DFT results

Calculations on CaH4O2BrCl (Cm) (on the lattice of SrH4O2BrCl) with AM05 yield a theoretical VBM–CBM gap of 4.89 eV. Calculations on tetragonal Fe2BaP2 (I4/mmm, no. 139) with PBEsol yield a C33 of 117.8 GPa, a C44 of 59.61 GPa, a Poisson's ratio (Hill) of 0.241, a polycrystalline longitudinal elastic wave velocity vl of 5.511 km/s, a shear sound speed (polycrystalline) of 3.219 km/s and a ΘD (elastic) of 411.8 K. Calculations on TaW2Ti (Pm) with PBEsol yield an electrical resistivity at 300 K of 15.5 μΩ·cm. Calculations on triclinic AlAg2AsS4 (P1, no. 1) with LDA yield a theoretical VBM–CBM gap of 1.09 eV. Calculations on Mg3ZnS4 (P4/mmm) with PBEsol yield a ΔHf of -1.25 eV atom⁻¹. With PBEsol, we obtain for tetragonal Zr6CB5 (P4/mmm, no. 123) (lattice fixed to that of Zr6CN5) an electronic density of states near the Fermi level (within about 0.4 eV) of 0.471 states/eV per atom. With r2SCAN, we obtain for trigonal W2ReV3P6 (P-31m, no. 162) an electronic density of states near the Fermi level (within about 0.4 eV) of 0.423 states/eV per atom, a maximum zone-centre vibrational frequency of the computational cell of 452.5 1/cm and a ΔH_mix relative to VWP2 (P-3m1) and VReP2 (P-3m1) of -8.580 meV per atom. Calculations on rhombohedral SnMgTe2 (R-3m, no. 166) with PET-OMAD-S (machine-learned potential) yield a mean atomic volume of 28.4 A^3/atom. With LDA, we obtain for monoclinic BiZr2AsSe2 (Cm, no. 8) a mean atomic volume of 21.5 A^3/atom. Calculations on trigonal MoNbSe2Te2 (P3m1, no. 156) with HSE12s yield a theoretical VBM–CBM gap of 0.00 eV. With TM, we obtain for 9R copper a mean atomic volume of 11.3 A^3/atom. Experiment gives Cu (Fm-3m) a volume of 11.81 Å³/atom (diffraction). With HISS, we obtain for trigonal Zn4Mg2S5Se (P3m1, no. 156) a theoretical VBM–CBM gap of 3.33 eV.